- InGaSc2N4 (No. 160), under biaxial strain of -3% in the (0001) plane: DFT (PBE) average volume per atom 13.7 Å³/atom
- CuAlCr4S8 (F-43m): SevenNet-0 (machine-learned potential) average volume per atom 17.7 Å³/atom
- Au3CuSn4 (No. 12): optB88-vdW average volume per atom 22.9 Å³/atom
- trigonal Te (P3121): DFT (LDA) average volume per atom 31.4 Å³/atom; vs experiment: volume 33.77 Å³/atom (diffraction)